{"compound": "zinc-blende BeS", "method": "PBEsol, at 300 K with vibrations", "volume at 300 K with vibrations by PBEsol [Å³ per atom]": 14.33}
{"compound": "RuLaGeSi", "space_group": "Cmcm, No. 63", "method": "PBEsol, at 300 K with vibrations", "volume at 300 K with vibrations by PBEsol [Å³ per atom]": 19.47}
{"compound": "Ga5Zn2Au4Ca3", "space_group": "Immm, No. 71", "method": "PBEsol, at 300 K with vibrations", "volume at 300 K with vibrations by PBEsol [Å³ per atom]": 19.18}
{"compound": "Bi3Zr5Sb", "space_group": "P6_3/mcm, No. 193", "method": "PBEsol, at 300 K with vibrations", "volume at 300 K with vibrations by PBEsol [Å³ per atom]": 22.92}
{"compound": "half-Heusler RuZrSb", "method": "PBEsol, at 300 K with vibrations", "volume at 300 K with vibrations by PBEsol [Å³ per atom]": 20.69}
{"compound": "OsZrP", "space_group": "P-62m, No. 189", "method": "PBEsol, at 300 K with vibrations", "volume at 300 K with vibrations by PBEsol [Å³ per atom]": 15.21}
{"compound": "LuNiCd5", "space_group": "Cmcm", "method": "PBEsol, at 300 K with vibrations", "volume at 300 K with vibrations by PBEsol [Å³ per atom]": 19.82}
{"compound": "NdOs2B2", "space_group": "Fddd", "method": "PBEsol, at 300 K with vibrations", "volume at 300 K with vibrations by PBEsol [Å³ per atom]": 14.92}
{"compound": "PaTaTc2", "space_group": "Fm-3m", "method": "PBEsol, at 300 K with vibrations", "volume at 300 K with vibrations by PBEsol [Å³ per atom]": 17.59}
{"compound": "TcLaPO", "space_group": "P4/nmm, No. 129", "method": "PBEsol, at 300 K with vibrations", "volume at 300 K with vibrations by PBEsol [Å³ per atom]": 17.37}
{"compound": "Sr2La2Sb3", "space_group": "I-4", "method": "PBEsol, at 300 K with vibrations", "volume at 300 K with vibrations by PBEsol [Å³ per atom]": 33.13}
{"compound": "Be2MgN2", "space_group": "P-3m1, No. 164", "method": "PBEsol, at 300 K with vibrations", "volume at 300 K with vibrations by PBEsol [Å³ per atom]": 7.71, "lab value": "volume 7.70 Å³/atom (diffraction)"}
{"compound": "Pd4LuYb3", "space_group": "Im-3m, No. 229", "method": "PBEsol, at 300 K with vibrations", "volume at 300 K with vibrations by PBEsol [Å³ per atom]": 20.17}
{"compound": "Al7Zn", "space_group": "Fm-3m, No. 225", "method": "PBEsol, at 300 K with vibrations", "volume at 300 K with vibrations by PBEsol [Å³ per atom]": 16.31}
{"compound": "Al4ZrC4", "space_group": "P-3m1, No. 164", "method": "PBEsol, at 300 K with vibrations", "volume at 300 K with vibrations by PBEsol [Å³ per atom]": 11.85}
{"compound": "BiPr2N", "space_group": "P4/nmm, No. 129", "method": "PBEsol, at 300 K with vibrations", "volume at 300 K with vibrations by PBEsol [Å³ per atom]": 26.31}
{"compound": "MgPd6PbB", "space_group": "F-43m", "method": "PBEsol, at 300 K with vibrations", "volume at 300 K with vibrations by PBEsol [Å³ per atom]": 15.13}
{"compound": "IrHoGe2", "space_group": "Immm, No. 71", "method": "PBEsol, at 300 K with vibrations", "volume at 300 K with vibrations by PBEsol [Å³ per atom]": 18.57, "lab value": "volume 18.65 Å³/atom (diffraction)"}
{"compound": "Sn6NiEr2", "space_group": "Cmmm, No. 65", "method": "PBEsol, at 300 K with vibrations", "volume at 300 K with vibrations by PBEsol [Å³ per atom]": 23.32}
{"compound": "CuErSi", "space_group": "P6_3/mmc, No. 194", "method": "PBEsol, at 300 K with vibrations", "volume at 300 K with vibrations by PBEsol [Å³ per atom]": 17.61, "lab value": "volume 17.96 Å³/atom (diffraction)"}
{"compound": "MnP-type WP", "space_group": "Pnma", "method": "PBEsol, at 300 K with vibrations", "volume at 300 K with vibrations by PBEsol [Å³ per atom]": 14.37, "lab value": "volume 14.39 Å³/atom (diffraction)"}
{"compound": "Y2PaCH4", "space_group": "R3m, No. 160", "method": "PBEsol, at 300 K with vibrations", "volume at 300 K with vibrations by PBEsol [Å³ per atom]": 12.80}
{"compound": "Re3C", "space_group": "P6_3/mmc, No. 194", "method": "PBEsol, at 300 K with vibrations", "volume at 300 K with vibrations by PBEsol [Å³ per atom]": 12.37}
{"compound": "PrLi2IBr2", "space_group": "R3m, No. 160", "method": "PBEsol, at 300 K with vibrations", "volume at 300 K with vibrations by PBEsol [Å³ per atom]": 24.58}
{"compound": "BaSi8", "space_group": "P-3m1, No. 164", "method": "PBEsol, at 300 K with vibrations", "volume at 300 K with vibrations by PBEsol [Å³ per atom]": 21.87}
{"compound": "Zr2LiS4", "space_group": "Fd-3m, No. 227", "method": "PBEsol, at 300 K with vibrations", "volume at 300 K with vibrations by PBEsol [Å³ per atom]": 20.79}
{"compound": "Cu4NaP2", "space_group": "P4_2/mnm, No. 136", "method": "PBEsol, at 300 K with vibrations", "volume at 300 K with vibrations by PBEsol [Å³ per atom]": 13.77}
{"compound": "Ru2PaP2", "space_group": "P-3m1, No. 164", "method": "PBEsol, at 300 K with vibrations", "volume at 300 K with vibrations by PBEsol [Å³ per atom]": 16.87}
{"compound": "PtCaAs", "space_group": "P6_3/mmc, No. 194", "method": "PBEsol, at 300 K with vibrations", "volume at 300 K with vibrations by PBEsol [Å³ per atom]": 21.20}
{"compound": "Os2TaDy", "space_group": "Fm-3m, No. 225", "method": "PBEsol, at 300 K with vibrations", "volume at 300 K with vibrations by PBEsol [Å³ per atom]": 17.14}
{"compound": "TaB", "space_group": "Pnma", "method": "PBEsol, at 300 K with vibrations", "volume at 300 K with vibrations by PBEsol [Å³ per atom]": 11.20, "lab value": "TaB (Cmcm): volume 11.21 Å³/atom (diffraction)"}
{"compound": "Rh2Te3", "space_group": "R-3c", "method": "PBEsol, at 300 K with vibrations", "volume at 300 K with vibrations by PBEsol [Å³ per atom]": 22.64}